First-principles data

monoclinic AlGa₂SbAs₂ (No. 6) / r2SCAN / average electron effective mass: 0.07 m₀
rhombohedral Tl₃AsSe₃ (No. 160), in the Tl₃AsS₃ lattice / HSEsol / computed band-gap energy: 0.78 eV [observed: unstrained Tl3AsSe3 (R3m): band gap = 1.3 eV]
monoclinic Zn₂HgCd₃Te₆ (No. 8) / r2SCAN / average electron effective mass: 0.08 m₀
GeSb₂SeTe₃, ultrathin sheet / PET-OMAD-S (machine-learned potential) (remark: without LO-TO splitting) / highest Γ-point phonon frequency: 185 cm-1
monoclinic ordered Sc₀.₅In₁.₅BN₃ (No. 8) / PBEsol / ⟨d_NN⟩ (B site, 4-fold coordination): 1.720 Å
MoSeTe, ultrathin sheet, biaxial in-plane strain ε = -2.4% / HSE06@PBE / computed band-gap energy: 1.77 eV
trigonal MoC (No. 156) / LDA / atomic volume: 11.4 Å^3/atom
monoclinic BiAg₂PS₄ (No. 12) / PBE (remark: doubtful: it includes the strain energy of another functional's geometry) / ΔE_f: -0.03 eV/atom
LiTa2O5 (Pmmn), on the lattice of LiV2O5 / HSEsol / computed band-gap energy: 0.00 eV
rhombohedral Al₂Cu₅Pt (No. 166) / PBEsol (remark: doubtful: it includes the strain energy of another functional's geometry) / ΔE_f: -0.28 eV/atom
monoclinic ordered In₀.₅Ga₀.₅N (No. 8), ε_[100] = +1.6%, uniaxial / PET-OMat-S (machine-learned potential) / strain energy: 2.058 meV atom⁻¹ / σ (uniaxial, tension positive): 2.992 GPa
rhombohedral CoRuSi₄ (No. 166), at 2.5 GPa / PBEsol / density of states N(E) averaged over approximately E_F ± 0.2 eV: 0.352 states/eV per atom
monoclinic Pd₅PtGe₂Si (No. 6), ε_[100] = +1%, uniaxial / PBE / maximum first-shell bond length around silicon: 2.611 Å / average transverse strain: -0.462 %
WS2, sheet, -0.5% uniaxial strain along a shortest lattice vector / PBE / wavenumber of the lowest-lying optical phonon at the Brillouin zone centre (negative if imaginary): 282.1 cm-1
orthorhombic W₃TaSi₃Ge (No. 25), -2.4% biaxial strain parallel to (100) / PBEsol / atomic volume: 14.7 Å^3/atom
trigonal Al₂YN₃ (No. 156) / PBE (remark: without LO-TO splitting) / highest Γ-point phonon frequency: 759 cm-1
tetragonal CoMnTaSc (No. 99) / PET-OMat-S (machine-learned potential) / wavenumber of the lowest-lying optical phonon at the Brillouin zone centre (negative if imaginary): 105.3 cm-1
Na2SiO3 (Cmc21), +1% biaxial strain in the (010) plane / PBEsol / strain energy: 0.755 meV atom⁻¹ / mean biaxial stress (tension positive): 1.116 GPa
tetragonal BiCaSr (No. 139) / r2SCAN (remark: doubtful: it includes the strain energy of another functional's geometry) / ΔE_f: -0.85 eV/atom
Ti3VSi4 (Pmmm) / MACE-MPA-0 (machine-learned potential) / atomic volume: 14.1 Å^3/atom
monoclinic GeBiGaTe₄ (No. 3), in the GeBiSbTe₄ lattice / PBE / average nearest-neighbor distance ⟨d_NN⟩: 2.793 Å / ⟨d_NN⟩ (Ga site, 6-fold coordination): 3.077 Å
monoclinic NbTi₂HfN₄ (No. 10) / PET-MAD-S 1.6 (machine-learned potential) / atomic volume: 10.4 Å^3/atom
tetragonal ordered Sn₀.₂₅Si₀.₇₅Se₂ (No. 81) / WC (remark: doubtful: it includes the strain energy of another functional's geometry) / ΔE_f: -0.37 eV/atom
rhombohedral CuNi (No. 166) / AM05 / density of states N(E) averaged over approximately E_F ± 0.2 eV: 1.131 states/eV per atom / mean Fermi velocity ⟨v_F⟩: 2.708 10⁵ m/s / spin polarization ratio near the Fermi energy: -65.32 % / largest on-site spin moment: 0.544 μ_B
HfZrO4 (P-4m2) / GW (G0W0 from PBE) / computed lowest direct band-gap energy E_dir: 5.930 eV
tetragonal HfO₂ (No. 137) / GW (G0W0 from PBE) / computed lowest direct band-gap energy E_dir: 6.430 eV [observed: HfO2 (monoclinic, P21/c): smallest direct gap = 5.61 eV (powder, 300 K, diffuse reflectance)]
tetragonal ZrOS (P4/nmm) / HSE06@PBE / computed lowest direct band-gap energy E_dir: 1.880 eV
gamma-Ca2SiO4 (Pnma), -4.5% biaxial strain in the (001) plane / PBEsol / hole effective mass m_h* harmonically averaged over directions: 3.046 m₀ / strain energy: 30.90 meV atom⁻¹ / mean biaxial stress (tension positive): -8.225 GPa
GeSe, ultrathin sheet, biaxial in-plane strain ε = +1.5% / PBE / IP: 5.21 eV
tetragonal Si₅CGe₄ (No. 119), +1% biaxial strain parallel to (001) / PBE / atomic volume: 19.4 Å^3/atom
CsNaPb2Br6 (P4/mmm), at 3 GPa / PET-MAD-S 1.6 (machine-learned potential) / atomic volume: 36.6 Å^3/atom
monoclinic SnW₃S₆Se₂ (No. 6) / rev-vdW-DF2 / density of states N(E) averaged over approximately E_F ± 0.4 eV: 0.187 states/eV per atom